## LaSO (Cmce), under +1.2% shear between [100] and [001]
SCAN results
calculated band gap: 1.83 eV
measured: unstrained LaSO (Cmce): band gap 2.56 eV (powder, diffuse reflectance)